| Compound | Space group | System | Functional | Remark | Result | experimental value |
|---|---|---|---|---|---|---|
| Ba2LaSe6Ta | R-3 | - | HSE06 hybrid DFT | - | calculated smallest direct gap 1.464 eV | - |
| NaRhSe2 | R-3m | - | GW (G0W0@HSE06) | - | calculated smallest direct gap 1.930 eV | - |
| CdSSeZn | P3m1 | ε_biax = -0.8% in the (0001) plane | HSE06 hybrid DFT | - | calculated smallest direct gap 2.180 eV; energy relative to the unstrained cell 1.074 meV/atom; mean in-plane stress, positive in tension -0.891 GPa | Cd0.5Zn0.5S0.5Se0.5 (wurtzite, P63mc): band gap 2.45 eV (film, 300 K, optical transmission) |
| Al4As4CdS | R3m | ε_biax = +0.75% in the (0001) plane | r2SCAN0 | - | calculated smallest direct gap 3.338 eV | - |
| S2Zr | Fd-3m | at the lattice parameters of TiS2 | r2SCAN meta-GGA | doubtful: the gap is so narrow that the bands may be crossed or inverted | calculated smallest direct gap 0.073 eV | - |
| As2CuLiSr2 | P-6m2 | - | DFT (PBEsol) | - | calculated smallest direct gap 0.494 eV | - |
| ZnGaAsS | R3m | +2.25% biaxial strain in the (0001) plane, other dimensions held | DD-RSH-CAM | - | calculated smallest direct gap 1.835 eV | - |
| AgC2N3 | Pnma | +2% biaxial strain in the (001) plane, other dimensions held | B1WC | - | calculated smallest direct gap 5.094 eV | - |
| C8PbSi7 | P-4m2 | - | HSE06 hybrid DFT | - | calculated smallest direct gap 1.598 eV | - |
| Al3As2N | I-4m2 | -0.75% [110] uniaxial strain | DFT (PBEsol) | - | calculated smallest direct gap 0.153 eV | - |
| ordered AlAs0.75Sb0.25 | P3m1 | at the lattice parameters of Ga4As3Sb | DFT (PBEsol) | - | calculated smallest direct gap 0.589 eV | - |
| Ga2AlP2Sb | I-4m2 | at 3 GPa | HSE06 hybrid DFT | - | calculated smallest direct gap 1.369 eV | - |
| YScIn2N4 | R3m | -3% uniaxial strain along [0001] | MS-PBEl | - | calculated smallest direct gap 1.794 eV | - |
| ordered MgBr0.5I1.5 | Pm | +1.5% [010] uniaxial strain | r2SCAN+rVV10 | - | calculated smallest direct gap 4.135 eV | - |
| InGaP2 | P3m1 | -1.5% uniaxial strain along [1-100] | WC | - | calculated smallest direct gap 0.538 eV | unstrained InGaP2 (alloy, F-43m): band gap 1.9 eV (295 K) |
| FeH6Zn2 | Fm-3m | - | B3LYP | - | calculated smallest direct gap 4.374 eV | - |